{"compound": "CsTaTe3", "space_group": "C2221", "method": "r2SCAN meta-GGA", "mean atomic volume [A^3/atom]": 37.3}
{"compound": "Ba9Pd intermetallic", "space_group": "P2_1/m", "method": "r2SCAN meta-GGA", "mean atomic volume [A^3/atom]": 60.4}
{"compound": "MnHf(BO3)2", "space_group": "C2", "method": "r2SCAN+U", "mean atomic volume [A^3/atom]": 10.3}
{"compound": "rubidium barium copper telluride (RbBaCu2Te4)", "space_group": "P4mm", "method": "r2SCAN meta-GGA", "mean atomic volume [A^3/atom]": 30.5}
{"compound": "lead bismuth oxide (Pb5Bi2O8)", "space_group": "P4mm", "method": "r2SCAN+rVV10", "mean atomic volume [A^3/atom]": 20.9}
{"compound": "Be2(SO4)F2", "space_group": "C2", "method": "DFT (PBE)", "mean atomic volume [A^3/atom]": 11.3}
{"compound": "CaAlBO4", "space_group": "I-4", "method": "DFT (PBE)", "mean atomic volume [A^3/atom]": 11.4, "measured": "CaAlBO4 (Ccc2): volume 12.89 Å³/atom (diffraction)"}
{"compound": "silver rhenium bromide (Ag2ReBr6)", "space_group": "R-3", "method": "r2SCAN+rVV10", "mean atomic volume [A^3/atom]": 26.4}